Calculations on the (100) YCo2AlC surface (space group Cmcm, No. 63) (film 5.7 angstroms in thickness) with LDA yield an electronic density of states near the Fermi level (within about 0.2 eV) of 0.785 states/eV per atom.
Calculations on the (11-20) Ba2NiCu surface (space group R3m, No. 160) (film 8.6 angstroms in thickness) with GGA-PBEsol yield an electronic density of states near the Fermi level (within about 0.2 eV) of 0.886 states/eV per atom.
With r²SCAN, we obtain for the (100) RhGa3 surface (space group P42/mnm, No. 136) (film 16.2 angstroms in thickness) an electronic density of states near the Fermi level (within about 0.2 eV) of 0.307 states/eV per atom.
Calculations on La5SiTe4 (space group I4/m, No. 87) with GGA-PBEsol yield an electronic density of states near the Fermi level (within about 0.2 eV) of 0.562 states/eV per atom.
Calculations on the (11-20) CoNiCu2 surface (space group R3m, No. 160) (film 7.4 angstroms in thickness) with HSE yield an electronic density of states near the Fermi level (within about 0.2 eV) of 0.225 states/eV per atom, a spin polarization around the Fermi energy of 18.90 % and a largest atomic spin magnetic moment of 2.283 μB.
Calculations on Mn2PtPd (space group Pmmm, No. 47) with PBEsol+SOC (remark: not the ground state) yield an electronic density of states near the Fermi level (within about 0.2 eV) of 0.486 states/eV per atom, a largest atomic spin magnetic moment of 3.810 μB and a largest orbital moment magnitude on any atom of 0.067 μB. When Mn2PtPd (L1_0 (CuAu-I type), Pt/Pd disordered, P4/mmm) is measured, the ordered moment is 4.093 μB (for Mn, 296 K, neutron powder diffraction).
Calculations on the (100) NiCu2Si surface (space group I-4m2, No. 119) (film 5.4 angstroms in thickness) with r2SCAN+rVV10 (remark: doubtful) yield an electronic density of states near the Fermi level (within about 0.2 eV) of 0.502 states/eV per atom.
With r²SCAN, we obtain for the (10-10) AgIn surface (space group P6/mmm, No. 191) (film 13.1 angstroms in thickness) (remark: doubtful) an electronic density of states near the Fermi level (within about 0.2 eV) of 0.374 states/eV per atom.
With GGA-PBEsol, we obtain for the (100) Ti2Au3 surface (space group P4/nmm, No. 129) (film 8.4 angstroms in thickness) an electronic density of states near the Fermi level (within about 0.2 eV) of 0.980 states/eV per atom, a spin polarization around the Fermi energy of 19.83 % and a largest atomic spin magnetic moment of 1.020 μB.
Calculations on the (110) TaPt2 surface (space group I4/mmm, No. 139) (film 11.9 angstroms in thickness) with rev-vdW-DF2 yield an electronic density of states near the Fermi level (within about 0.2 eV) of 0.498 states/eV per atom.
With GGA-PBEsol, we obtain for the (100) surface of CaMgZn2Al (space group I-4m2) (8.4 Å film) an electronic density of states near the Fermi level (within about 0.2 eV) of 0.599 states/eV per atom.
With r²SCAN, we obtain for the (311) surface of Pd (space group Fm-3m) (8.2 Å film) an electronic density of states near the Fermi level (within about 0.2 eV) of 1.980 states/eV per atom.
Calculations on a thin (001)-oriented layer of InSn2 (approximately 7 Å thick, with Si on the outermost Sn sites) with vdW-DF3-opt1 (remark: doubtful) yield an electronic density of states near the Fermi level (within about 0.2 eV) of 0.423 states/eV per atom.
Calculations on the (100) TaPd8 surface (space group I4/mmm, No. 139) (film 4.1 angstroms in thickness) with HSE yield an electronic density of states near the Fermi level (within about 0.2 eV) of 0.443 states/eV per atom.
With r²SCAN, we obtain for LaCoSb2 (space group P4/nmm, No. 129) an electronic density of states near the Fermi level (within about 0.2 eV) of 0.489 states/eV per atom, a spin polarization around the Fermi energy of -25.67 % and a largest atomic spin magnetic moment of 1.349 μB.
Calculations on the (001) surface of FeCoNi3 (space group Cmcm) (5.2 Å film) with HISS (remark: doubtful: the cells may be in different spin or electronic states, so their differences needn't come from the stated change) yield an electronic density of states near the Fermi level (within about 0.2 eV) of 0.208 states/eV per atom, a spin polarization around the Fermi energy of 8.26 % and a largest atomic spin magnetic moment of 3.452 μB.